Simulation summary

FeNb₄S₈ (No. 194) by r²SCAN -> crystallographic density Dx 4.81 g/cm^3, ΔE vs. competing phases -8 meV per atom, crystal binding energy relative to isolated atoms 5.37 eV/atom, N(EF) 0.35 per eV per atom
(112̄1) Ca₃Au₂Cd₃ surface (No. 189) by r²SCAN (remark: on the Cd side of (11−21), C next to Ca, H to Ca and Cd) -> ΔE‡_diss(CH₄*, r²SCAN) 1.41 eV, r2SCAN CH₄(g) dissociative chemisorption barrier 1.266 eV, final-state energy for CH₄ dissociation onto adjacent sites (r2SCAN) 0.37 eV, ETS for CH₄ dissociation in r2SCAN 1.27 eV
LaIn₃S₆ (No. 11) by HSE06 -> calculated minimum direct band gap 2.02 eV, calculated Eg (with SOC) 1.97 eV, crystallographic density Dx 4.99 g/cm^3, ΔE vs. competing phases 44 meV per atom [measured: LaIn3S6 (orthorhombic, Pbam): density 4.1 g/cm³ (directly measured density)]
Ta5Ga2C3 (R-3m), (01-12) surface by r²SCAN (remark: on (01−12), with the saddle 0.34 eV below the gas) -> r2SCAN H₂O(g) dissociative chemisorption barrier 0.00 eV
Sc₁₂Al₁₁SbN₂₄ (No. 1), spin-paired calculation by HSE06 -> cell volume per atom 12.3 A^3/atom
Ne₆₃Br (No. 225) by rev-vdW-DF2 (remark: the magnetic order is undecided) -> largest site-resolved magnetic moment 0.88 Bohr magnetons, μ_0M_s 0.01 T, abs(P(EF)) 100 %
GeNb2Te4 (P21/c) by r2SCAN+D4 -> cell volume per atom 26.8 A^3/atom
(112̄0) WC-type ruthenium monoboride surface by r²SCAN -> work function Φ 4.29 eV
CsLuCdTe3 (Cmcm), (010) surface by r2SCAN+rVV10 -> E_vac − E_VBM 2.72 eV
Ca₂HgN (No. 194) by r²SCAN -> cell volume per atom 22.1 A^3/atom
orthorhombic calcium chloride (No. 58) by r²SCAN -> cell volume per atom 28.1 A^3/atom [measured: volume 28.09 Å³/atom (diffraction)]
TaSb3O7 (C2221) by HSE06 with spin-orbit coupling where it matters, at 300 K -> density of states effective mass for electrons mde with the HSE06 hybrid functional 0.88 mₑ